## α-lithium oxide, neutral vacant Li site, Li-rich limit, 48-atom supercell
DFT (PBE) results
remark: doubtful: it includes the strain energy of another functional's geometry
defect formation energy: 3.44 eV

## SnSSe in P63mc
PBE+D3(BJ) results
unit-cell parameter a: 3.754 Å
lattice parameter c: 11.78 Å
crystallographic density Dx: 5.308 g cm⁻³
average nearest-neighbour interatomic distance: 2.643 Å
average interlayer spacing: 5.891 Å

## LaMn2Si2 in I4/mmm
revPBE results
density of electronic states g(E) within roughly 0.2 eV on either side of the Fermi level: 0.622 states/eV per atom
spin polarisation near the Fermi level: -22.87 %
largest on-site spin moment: 1.982 μB
observed: ordered moment = 2.74 μB (for Mn, 4.2 K, neutron powder diffraction)

## Nb4TaTiN6 in P3m1, #156
PBE+SOC results
density of electronic states g(E) within roughly 0.4 eV on either side of the Fermi level: 0.285 states/eV per atom

## rock-salt NaCl in Fm-3m
DFT (PBE) results
remark: doubtful: it includes the strain energy of another functional's geometry
heat of formation: -1.84 eV per atom
observed: formation enthalpy = -414 kJ/mol, or -2.15 eV/atom (298 K)

## CoCu in P-6m2, (11-20) surface, 9.9 Å film
DFT (PBEsol) results
electron work function: 4.50 eV

## In2GaSc3N6 in Pm, #6
DFT (PBEsol) results
heat of formation: -0.98 eV per atom

## Nb2Li16N8O in R-3, #148, neutral Cu interstitial, 27-atom supercell, referenced to the pure elements
DFT (PBE) results
defect formation energy: 3.84 eV

## Sn4CoFeMn2La4 in I-42m, #121
DFT (PBE) results
crystallographic density Dx: 6.864 g cm⁻³
average nearest-neighbour interatomic distance: 2.862 Å
unit-cell parameter a: 6.535 Å
lattice parameter c: 14.22 Å
mean Co–neighbor distance (4 nearest neighbors): 2.734 Å
mean Fe–neighbor distance (4 nearest neighbors): 2.730 Å

## AlIn2Sb3 in P3m1, #156, neutral Al interstitial, 36-atom supercell, referenced to the pure elements
DFT (PBE) results
remark: doubtful
defect formation energy: 1.59 eV

## CuPt-ordered GaP0.5As0.5(11-20) slab, t_film = 7.8 Å
PBE+D3(BJ) results
valence band maximum below the vacuum level: 5.14 eV

## zincblende Si0.5Ge0.5 in F-43m, #216
GFN1-xTB (tight binding) results
cell volume per atom: 23.1 Å^3/atom

## ordered ZnSe0.5Te0.5(11-20) slab in R3m, #160, t_film = 4.1 Å
PBE+D3 results
valence band maximum below the vacuum level: 5.49 eV

## TeSe(100) slab in C2, #5, t_film = 22.0 Å
DFT (PBEsol) results
remark: doubtful: it includes the strain energy of another functional's geometry
surface energy: 0.51 J/m^2

## body-centered cubic tungsten(110) slab, t_film = 6.7 Å
DFT-LDA results
remark: doubtful: it includes the strain energy of another functional's geometry
surface energy: 3.76 J/m^2
observed: W (Im-3m): mean surface energy = 2.8 J/m² (solid-vapor surface)

## boron nitride(110) slab in F-43m, #216, t_film = 5.1 Å
DFT (PBEsol) results
calculated Eg: 2.47 eV
observed: bulk BN (zincblende, F-43m): band gap = 6.4 eV (300 K, indirect)

## BaSrZrTiO6 in F-43m
rigid-ion Morse (force field) results
remark: doubtful: the cell and its end members may not have kept one structure
E_mix (ref. BaSrTi2O6 and BaSrZr2O6, both I4mm): -7.575 meV per atom

## Hf2ZrS4Se2 in C2/m, neutral Zr interstitial, 27-atom cell, from the pure elements
revTPSS results
remark: doubtful: it includes the strain energy of another functional's geometry
defect formation energy: -1.58 eV

## ordered InTe0.5Se0.5 in Cm, #8
r²SCAN+D3(BJ) results
calculated Eg (direct): 0.706 eV

## 3C-silicon carbide(110) slab in F-43m, #216, 10.8-Å-thick slab passivated with hydrogen
AM05 results
E_vac − E_CBM: 3.29 eV

## Sc2MgGeO6 in P21/c, #14
r2SCAN meta-GGA results
shortest interatomic distance d_min: 1.860 Å

## Li3PSeS3 in Cm, #8
SevenNet-0+D3(BJ) (machine-learned potential) results
cell volume per atom: 19.3 Å^3/atom

## TiWO4(100) slab in I-4m2, #119, t_film = 3.9 Å
DFT (PBE) results
surface energy: 0.70 J/m^2

## Sn2CuAu in R3, #146, neutral vacant Cu site (site 3 of 3), 24 atoms per supercell
SCAN results
density of electronic states g(E) within roughly 0.4 eV on either side of the Fermi level: 0.355 states/eV per atom

## PtNiSi2 in Pmc21, (010) surface, 17.6 Å film
PET-MAD-S 1.6 (machine-learned potential) results
surface energy: 2.37 J/m^2

## CrVP2Se8 in C2, #5, freestanding sheet, layer count 1
r²SCAN+rVV10 results
largest on-site spin moment: 2.884 μB

## GeSi2 in Cm, #8, P-on-Si substitution (site 5 of 8), 6.25% P doping
DFT (PBE) results
unit-cell parameter a: 20.25 Å
unit cell dimension b: 3.926 Å
lattice parameter c: 6.818 Å
average distance from the dopant site to its 4 nearest neighbors: 2.399 Å
volumetric strain based on volume per atom: -0.730 %

## SiGeN2O in P21, In substituting for Ge, 1 in 6
DFT (PBE) results
calculated largest energy gap near the Fermi level: 3.192 eV
calculated energy gap between occupied and unoccupied states: 0.000 eV

## Zn2MgTe3 in Pmm2, #25, neutral vacant Mg site, 24-atom supercell, referenced to the pure elements
MACE-MPA-0 (machine-learned potential) results
defect formation energy: 2.77 eV

## InBi in F-43m, (110) surface, 19.3 Å film
DFT (PBE) results
average nearest-neighbour interatomic distance: 2.956 Å
film thickness t from the outermost nuclear positions: 17.59 Å
shortest interatomic distance d_min: 2.939 Å

## W2Ti(010) slab in Cmmm, #65, t_film = 6.7 Å
DFT (PBE) results
electron work function: 4.63 eV

## InBi2SbTe6 in Cm, #8
r²SCAN+D3(BJ) results
unit-cell parameter a: 20.84 Å
unit cell dimension b: 4.335 Å
lattice parameter c: 7.497 Å
crystallographic density Dx: 7.012 g cm⁻³
average nearest-neighbour interatomic distance: 2.998 Å
interaxial angle β in the conventional cell: 96.89 deg